Simulation summary

PBEsol run on SeO₂ (selenium dioxide) (space group P4₁2₁2, tetragonal) finished: cell volume per atom = 14.0 Å^3/atom; vs measured: SeO2 (P42/mbc): volume 14.58 Å³/atom (139 K, diffraction)
LDA run on CrCS (space group Pmn21) finished: cell volume per atom = 10.6 Å^3/atom
WC run on PtNi3 (space group Pmmm), +2.4% uniaxial strain along [010] finished: cell volume per atom = 11.9 Å^3/atom
PBE run on HfCu (space group Pm-3m) finished: cell volume per atom = 17.0 Å^3/atom
PBEsol run on Sr₂HfTiO₆ (space group P4/mmm, tetragonal), +1% strain applied along the [100] axis finished: cell volume per atom = 12.9 Å^3/atom
r2SCAN run on zincblende beryllium oxide finished: cell volume per atom = 7.0 Å^3/atom; vs measured: BeO (P63mc): volume 6.90 Å³/atom (diffraction)
PBEsol run on TaZr₂C₃ (space group P6̄m2, hexagonal) finished: cell volume per atom = 14.2 Å^3/atom
PBE+U run on Eu₂Ni₂Sn (space group P4/mbm, tetragonal) finished: cell volume per atom = 22.5 Å^3/atom
MACE-MPA-0 (machine-learned potential) run on TiC₃O₈ (space group C2/m, monoclinic) finished: cell volume per atom = 9.8 Å^3/atom
PET-MAD-S 1.6 (machine-learned potential) run on GaBP₂ (space group P4̄m2, tetragonal), under biaxial strain of -1% in the (001) plane finished: cell volume per atom = 15.4 Å^3/atom
PBEsol run on GeSiO4 (space group Cmmm), -2.4% uniaxial strain along [100] finished: cell volume per atom = 8.5 Å^3/atom
PET-MAD-S 1.6 (machine-learned potential) run on CaZnAsI (space group Pmm2, orthorhombic) finished: cell volume per atom = 34.8 Å^3/atom
PBE run on cubic SrHfO3 (space group Pm-3m), +0.8% uniaxial strain along [110] finished: cell volume per atom = 14.2 Å^3/atom
PET-OMat-S (machine-learned potential) run on FeNiB (space group Ima2, orthorhombic), -2.4% strain applied along the [010] axis finished: cell volume per atom = 8.8 Å^3/atom
PBEsol run on anatase-type zirconia finished: cell volume per atom = 14.2 Å^3/atom; vs measured: ZrO2 (P21/c): volume 11.70 Å³/atom (diffraction)
PBEsol run on niggliite (PtSn), +2% strain applied along the [112̄0] axis finished: cell volume per atom = 20.3 Å^3/atom; vs measured: unstrained PtSn (P63/mmc): volume 19.78 Å³/atom (diffraction)